Computed values

Compound & Symmetry & experimental value & Functional & Remark & Result \\
\hline
IrCo$_{3}$ & P6$_{3}$/mmc & - & r2SCAN & - & largest atomic moment 2.02 μB; magnetisation 1.60 T; size of the spin polarisation at Fermi level 59 %; lead of parallel spins over the best other order 59 meV per magnetic atom \\
Ni$_{11}$Co$_{4}$La$_{3}$ & Cmmm & - & r2SCAN & - & largest atomic moment 1.94 μB; size of the spin polarisation at Fermi level 40 %; lead of parallel spins over the best other order 12 meV per magnetic atom \\
CrMo5Te8 & P1 & - & r²SCAN+rVV10 & - & largest atomic moment 2.76 μB; magnetisation 0.07 T; size of the spin polarisation at Fermi level 31 %; lead of parallel spins over the best other order 7 meV per magnetic atom \\
NiCO3 & R-3c & ordered moment = 1.9 μB (for Ni, at 4.5 K, by neutron diffraction, on a powder) & r²SCAN+U & - & largest atomic moment 1.72 μB; magnetisation 0.00 T; lead of parallel spins over the best other order -4 meV per magnetic atom \\
InCoF$_{7}$ & P2$_{1}$ & - & r²SCAN+U+rVV10 & - & largest atomic moment 0.81 μB; magnetisation 0.00 T; lead of parallel spins over the best other order -1 meV per magnetic atom \\
Mo$_{2}$Sr$_{3}$O$_{7}$ & C2/c & - & r²SCAN+U & - & largest atomic moment 1.02 μB; magnetisation 0.00 T; lead of parallel spins over the best other order -99 meV per magnetic atom \\
Al$_{4}$PdFe$_{3}$ & I4/mmm & - & r2SCAN & the magnetic order is undecided & largest atomic moment 2.32 μB; magnetisation 0.27 T; size of the spin polarisation at Fermi level 68 %; lead of parallel spins over the best other order -143.3 meV per magnetic atom \\
FeB$_{2}$ & Pmmn & - & r2SCAN & - & largest atomic moment 0.46 μB; magnetisation 0.00 T; size of the spin polarisation at Fermi level 0.00 %; lead of parallel spins over the best other order -14 meV per magnetic atom \\